Computed values

r²SCAN+rVV10 gives the Ti2TaSn(110) surface [No. 123] (9.6 Å film) (remark: doubtful: it includes the strain energy of another functional's geometry) a surface energy γ of 2.0 J/m2. LDA predicts that a neutral native tin interstitial (Sn(i)) in Y4InSnC2 [No. 187] (32-atom cell, from the pure elements) (remark: doubtful: it includes the strain energy of another functional's geometry) has an energy of formation of -1.7 eV. TM gives a neutral As interstitial in SrPtCuAs2 [P4/nmm] (30-atom cell) a density of states within about 0.4 eV of the Fermi energy of 0.293 states/eV per atom. r2SCAN gives a bismuth dopant on a scandium site (Bi(Sc)) (12-fold site) in Sc3AsTe [No. 11] (1 in 18) an a of 6.614 Å, a b-axis lattice constant of 3.947 Å, a c-axis length of 8.895 Å, a mean dopant-site bond length (CN = 12) of 3.338 Å and a volumetric strain based on volume per atom of 1.576 %. PET-MAD-S 1.6 (machine-learned potential) gives MgPb3S4 [No. 166] an elastic constant C44 of 41.43 GPa, a Poisson's ratio (Voigt–Reuss–Hill average) of 0.291, a speed of sound (longitudinal, polycrystalline) of 3.881 km s⁻¹, a S-wave velocity of the polycrystalline material of 2.107 km s⁻¹ and a θ_D from elastic constants of 241.2 K. PBEsol predicts that CoAg3TiAl3 [No. 3] has a crystallographic density D_x of 7.023 g/cm3, a mean NN distance of 2.602 Å, an a of 4.669 Å, a b-axis lattice constant of 5.671 Å, a c-axis length of 4.730 Å and a ∠(a, c) of the conventional cell of 105.2 degrees. HSE06 predicts that the (10-10) surface of SrAu2Cu [R-3m] (10.2 Å film) has a calculated VBM–CBM gap of 0.0 eV. PBEsol predicts that the RhCo3(110) surface [No. 123] (5.4 Å film) has a mean NN distance of 2.415 Å, a z_max − z_min of the slab's atomic positions of 3.757 Å and a minimum atomic pair distance r_min of 2.344 Å. HSE06 predicts that the TiSi2-type RuAl2(001) surface (8.8 Å film) has a calculated VBM–CBM gap of 0.0 eV. Measurements on bulk RuAl2 (Fddd) find a band gap of 0.3 eV (polycrystal, 95% dense, Arrhenius fit of resistivity above 500 K). vdW-DF-cx gives the (110) surface of Sr5N2Se2 [C2/m] (9.2 Å film) an electron affinity of 2.2 eV. PET-MAD-S 1.6 (machine-learned potential) gives the (101) surface of TaV5W4 [P4/mmm] (9.0 Å film) a surface energy γ of 3.6 J/m2. r2SCAN gives ordered Rb0.5K0.5MnF3 [No. 121] (remark: not the ground state) an electron effective mass m* of 0.49 m0. r2SCAN predicts that the neutral silver vacancy (V(Ag)) in Ag2Cu3 [No. 84] (30-atom cell) has a density of states within about 0.4 eV of the Fermi energy of 0.281 states/eV per atom. AM05 predicts that the CsRbTe3(110) surface [No. 36] (13.7 Å film) (remark: doubtful: it includes the strain energy of another functional's geometry) has a surface energy γ of 0.1 J/m2. HSE06 predicts that a (010) film of Cd4ZnS5 (about 10 Å thick ({110} on the underlying cubic axes), with Se for the outermost S) has a calculated minimum vertical band gap of 2.369 eV. HSE12s gives the MgSc3Fe2(101) surface [No. 123] (11.9 Å film) a net magnetic moment μ of 0.7 μB/atom.